First-principles data

We ran r2SCAN on orthorhombic Cr4Nb2Si5 (Ibam, no. 72) (spin polarization neglected) and found that its theoretical band gap is 0.00 eV.
When the (110) surface plane of tetragonal La4SiO2 (I4/mmm, no. 139) is calculated with r2SCAN, the E_vac − EF is 2.44 eV.
We ran r2SCAN on tetragonal Cd2PdMg2 (I4/mmm, no. 139) and found that its bulk elastic modulus is 67 GPa.
When the neutral point defect Va_O in monoclinic Ti5Mn3Li4O16 (Cm, no. 8) (O-rich limit) is calculated with r²SCAN+U, the energy of formation is 3.21 eV.
We ran HSE06 on monoclinic SnGaSr2N (P2_1/m, no. 11) and found that its theoretical minimum vertical gap between the valence and conduction bands is 0.92 eV and its theoretical Eg (with SOC) is 0.12 eV.
Measurements on Ga2Se3 (Cc) find a volume of 24.56 Å³/atom (diffraction). We ran r²SCANh on beta-Ga2Se3 and found that its mean atomic volume is 25.1 Å³/atom.
When scheelite-type CaSeO4 is calculated with r2SCAN, the (001) surface energy (lowest-energy termination) is 0.496 J m⁻².
We ran r²SCAN+D4 on monoclinic NbTa2Te6 (C2/m, no. 12) and found that its formation enthalpy is -0.48 eV/atom.
When the (010) surface plane of orthorhombic Al2Mn2B (Cmcm, no. 63) is calculated with r2SCAN, the E_vac − EF is 3.98 eV.
When the neutral point defect Va_Te in orthorhombic Cu2GeTe3 (Imm2, no. 44) is calculated with r²SCAN+rVV10, the M_tot(with vacancy) − M_tot(pristine) is 0.00 μB.
We ran r2SCAN on monoclinic MgNa2GeO4 (Pc, no. 7) and found that its D_calc is 3.23 g/cm^3, its signed distance to the hull of all other phases (positive above) is -4 meV/atom and its atomisation energy per atom is 4.59 eV/atom.
When serpentine Ni3Ge2O9H4 (P31m, no. 157) is calculated with r²SCAN+U+rVV10 (remark: the magnetic order is undecided), the total magnetic moment per atom is 0.33 μB per atom.
We ran r2SCAN on tetragonal Be2Nb2Ta (P4/mbm, no. 127) and found that its mean atomic volume is 14.2 Å³/atom.
When the (100) surface plane of kyawthuite (BiSbO4) (C2/c, no. 15) is calculated with r²SCAN+rVV10, the surface formation energy is 0.96 J m⁻².
We ran r²SCAN+rVV10 on monoclinic Al2Ag2Te3S (C2, no. 5) and found that its D_calc is 5.14 g/cm^3, its signed distance to the hull of all other phases (positive above) is 37 meV/atom and its atomisation energy per atom is 3.55 eV/atom.
When Li2CdSiS4 (Pmn21) is measured, the band gap is 3.76 eV (orthorhombic). We ran G0W0 with spin-orbit coupling on Li2CdSiS4 (Pmn21) and found that its theoretical band gap is 4.57 eV.